ZrWN (P3m1, trigonal) / GGA-PBEsol / elastic stiffness constant C13: 178.8 GPa / elastic stiffness constant C33: 439.6 GPa / elastic stiffness constant C44: 109.4 GPa / direction-averaged ωp: 4.984 eV / ωp (basal plane): 4.799 eV / ħω_p,c: 5.334 eV
cassiterite (SnO2), external pressure of 3 GPa / GGA-PBEsol / elastic stiffness constant C13: 156.1 GPa / elastic stiffness constant C33: 420.6 GPa / elastic stiffness constant C44: 91.18 GPa / VRH Poisson's ratio: 0.315; vs measured: SnO2 (P42/mnm) at ambient pressure: C33 449 GPa (single crystal, ultrasonic pulse superposition), Poisson's ratio 0.291 (polycrystal, 293 K); SnO2 (cassiterite (rutile structure), P42/mnm) at ambient pressure: C13 155.5 GPa (298 K), C44 103.1 GPa (298 K)
AlN, under biaxial strain of +3% in the (0001) plane / GGA-PBEsol / elastic stiffness constant C13: 98.94 GPa / elastic stiffness constant C33: 267.2 GPa / elastic stiffness constant C44: 120.8 GPa / E_strain: 24.49 meV atom⁻¹ / average in-plane stress (tensile positive): 11.92 GPa / VRH Poisson's ratio: 0.225; vs measured: unstrained AlN (P63mc): C13 98.9 GPa (single crystal, ultrasonic pulse-echo); unstrained AlN (hexagonal, P63mc): C44 118 GPa (single crystal, 298 K); unstrained AlN (wurtzite, P63mc): C33 395 GPa, Poisson's ratio 0.239
PdCuSn2 (P-3m1) / GGA-PBEsol / elastic stiffness constant C13: 80.88 GPa / elastic stiffness constant C33: 170.3 GPa / elastic stiffness constant C44: 63.32 GPa / direction-averaged ωp: 7.301 eV / ωp (basal plane): 7.794 eV / ħω_p,c: 6.199 eV
ordered AlP0.75As0.25 (R3m, rhombohedral) / DFT-LDA / elastic stiffness constant C13: 46.25 GPa / elastic stiffness constant C33: 165.9 GPa / elastic stiffness constant C44: 40.35 GPa / VRH Poisson's ratio: 0.274 / hardness (Vickers, empirical estimate): 6.924 GPa / speed of sound (longitudinal, polycrystalline): 7.281 km s⁻¹
TiVC (R3m, rhombohedral) / GGA-PBEsol / elastic stiffness constant C13: 122.5 GPa / elastic stiffness constant C33: 260.1 GPa / elastic stiffness constant C44: 19.75 GPa / direction-averaged ωp: 4.286 eV / ωp (basal plane): 4.138 eV / ħω_p,c: 4.568 eV
AlB2-type MgB2 / GGA-PBEsol / elastic stiffness constant C13: 43.75 GPa / elastic stiffness constant C33: 261.0 GPa / elastic stiffness constant C44: 78.57 GPa / VRH Poisson's ratio: 0.179 / speed of sound (longitudinal, polycrystalline): 10.91 km s⁻¹ / shear sound speed (polycrystalline): 6.824 km s⁻¹; vs measured: Poisson's ratio 0.183 (ceramic, resonant ultrasound spectroscopy)
dhcp La (P63/mmc, hexagonal) / r2SCAN meta-GGA / elastic stiffness constant C13: 9.81 GPa / elastic stiffness constant C33: 48.69 GPa / elastic stiffness constant C44: 12.34 GPa / VRH Poisson's ratio: 0.250 / speed of sound (longitudinal, polycrystalline): 2.589 km s⁻¹ / shear sound speed (polycrystalline): 1.494 km s⁻¹; vs measured: Poisson's ratio 0.28 (α, dhcp), longitudinal speed of sound 2770 m/s (hexagonal, 293 K), transverse speed of sound 1540 m/s (α)
NiCuAl2 (P4/mmm, tetragonal) / GGA-PBEsol / elastic stiffness constant C13: 133.4 GPa / elastic stiffness constant C33: 182.8 GPa / elastic stiffness constant C44: 118.0 GPa / direction-averaged ωp: 6.599 eV / ωp (basal plane): 6.858 eV / ħω_p,c: 6.048 eV
YGa2 (P6/mmm) / GGA-PBEsol / elastic stiffness constant C13: 45.71 GPa / elastic stiffness constant C33: 97.78 GPa / elastic stiffness constant C44: 62.70 GPa / VRH Poisson's ratio: 0.208 / speed of sound (longitudinal, polycrystalline): 5.056 km s⁻¹ / shear sound speed (polycrystalline): 3.071 km s⁻¹
AlB2-type VB2 (P6/mmm) / GGA-PBEsol / elastic stiffness constant C13: 133.8 GPa / elastic stiffness constant C33: 513.5 GPa / elastic stiffness constant C44: 243.6 GPa / direction-averaged ωp: 6.165 eV / ωp (basal plane): 5.879 eV / ħω_p,c: 6.700 eV
NiAgRu2 (P4/mmm, tetragonal) / r2SCAN meta-GGA / elastic stiffness constant C13: 182.0 GPa / elastic stiffness constant C33: 273.2 GPa / elastic stiffness constant C44: 119.3 GPa / direction-averaged ωp: 6.427 eV / ωp (basal plane): 7.096 eV / ħω_p,c: 4.818 eV
TaGaN2 (P3m1, trigonal) / GGA-PBEsol / elastic stiffness constant C13: 134.0 GPa / elastic stiffness constant C33: 409.8 GPa / elastic stiffness constant C44: 40.11 GPa / direction-averaged ωp: 4.037 eV / ωp (basal plane): 3.772 eV / ħω_p,c: 4.519 eV
TaMoN (P3m1, trigonal) / r2SCAN meta-GGA / elastic stiffness constant C13: 261.3 GPa / elastic stiffness constant C33: 432.1 GPa / elastic stiffness constant C44: 82.15 GPa / direction-averaged ωp: 6.754 eV / ωp (basal plane): 6.447 eV / ħω_p,c: 7.328 eV
GaB2N2P (I-4m2, tetragonal) / GGA-PBEsol / elastic stiffness constant C13: 135.2 GPa / elastic stiffness constant C33: 415.0 GPa / elastic stiffness constant C44: 195.9 GPa / VRH Poisson's ratio: 0.194 / hardness (Vickers, empirical estimate): 24.74 GPa / speed of sound (longitudinal, polycrystalline): 9.956 km s⁻¹
ZnSiN2 (P3m1, trigonal), under biaxial strain of +1% in the (0001) plane / GGA-PBEsol / elastic stiffness constant C13: 87.14 GPa / elastic stiffness constant C33: 386.3 GPa / elastic stiffness constant C44: 73.90 GPa / E_strain: 2.200 meV atom⁻¹ / average in-plane stress (tensile positive): 3.908 GPa / VRH Poisson's ratio: 0.275
hcp Li / r2SCAN meta-GGA / elastic stiffness constant C13: 4.26 GPa / elastic stiffness constant C33: 29.84 GPa / elastic stiffness constant C44: 4.02 GPa / direction-averaged ωp: 6.791 eV / ωp (basal plane): 6.797 eV / ħω_p,c: 6.780 eV; vs measured: Li (Im-3m): plasma energy 6.4 eV (by fitting optical data), plasma energy 6.4 eV (Drude fit to optical data)
ordered Sc0.5In0.5N (R-3m, rhombohedral) / GGA-PBEsol / elastic stiffness constant C13: 102.3 GPa / elastic stiffness constant C33: 358.9 GPa / elastic stiffness constant C44: 86.00 GPa / VRH Poisson's ratio: 0.263 / speed of sound (longitudinal, polycrystalline): 7.230 km s⁻¹ / shear sound speed (polycrystalline): 4.099 km s⁻¹
LaScO3 (P-6m2, hexagonal) / DFT-LDA / elastic stiffness constant C13: 59.60 GPa / elastic stiffness constant C33: 359.4 GPa / elastic stiffness constant C44: 29.33 GPa / VRH Poisson's ratio: 0.355 / speed of sound (longitudinal, polycrystalline): 6.429 km s⁻¹ / shear sound speed (polycrystalline): 3.052 km s⁻¹
GaBNP (P3m1, trigonal), under biaxial strain of +1.2% in the (0001) plane / GGA-PBEsol / elastic stiffness constant C13: 44.93 GPa / elastic stiffness constant C33: 422.9 GPa / elastic stiffness constant C44: 83.95 GPa / E_strain: 4.109 meV atom⁻¹ / average in-plane stress (tensile positive): 4.825 GPa / VRH Poisson's ratio: 0.199
δ′-NbN / GGA-PBEsol / elastic stiffness constant C13: 181.8 GPa / elastic stiffness constant C33: 662.5 GPa / elastic stiffness constant C44: 213.6 GPa / VRH Poisson's ratio: 0.244 / speed of sound (longitudinal, polycrystalline): 8.566 km s⁻¹ / shear sound speed (polycrystalline): 4.984 km s⁻¹; vs measured: NbN (hexagonal epsilon-NbN, P63/mmc): Poisson's ratio 0.272 (ceramic, 300 K, ultrasonic interferometry), longitudinal speed of sound 8.77 km/s (ceramic, 300 K, ultrasonic interferometry), transverse speed of sound 4.91 km/s (ceramic, 300 K, ultrasonic interferometry)
AlB2-type NbB2 (P6/mmm, hexagonal), external pressure of 4 GPa / GGA-PBEsol / elastic stiffness constant C13: 209.0 GPa / elastic stiffness constant C33: 486.4 GPa / elastic stiffness constant C44: 251.7 GPa / VRH Poisson's ratio: 0.211 / speed of sound (longitudinal, polycrystalline): 9.399 km s⁻¹ / shear sound speed (polycrystalline): 5.691 km s⁻¹
IrCu (P-6m2) / GGA-PBE / elastic stiffness constant C13: 135.6 GPa / elastic stiffness constant C33: 350.1 GPa / elastic stiffness constant C44: 53.27 GPa / direction-averaged ωp: 5.912 eV / ωp (basal plane): 6.652 eV / ħω_p,c: 4.045 eV
Ru, external pressure of 4.5 GPa / DFT-LDA / elastic stiffness constant C13: 228.1 GPa / elastic stiffness constant C33: 769.0 GPa / elastic stiffness constant C44: 219.7 GPa / VRH Poisson's ratio: 0.257 / speed of sound (longitudinal, polycrystalline): 7.338 km s⁻¹ / shear sound speed (polycrystalline): 4.198 km s⁻¹; vs measured: Ru (hcp, P63/mmc) at ambient pressure: C13 168 GPa (300 K), C33 624.2 GPa (single crystal, 298 K, adiabatic), Poisson's ratio 0.25 (298 K, annealed), longitudinal speed of sound 6530 m/s (293 K), transverse speed of sound 3740 m/s; Ru (hexagonal, P63/mmc) at ambient pressure: C44 181 GPa (single crystal, 298 K)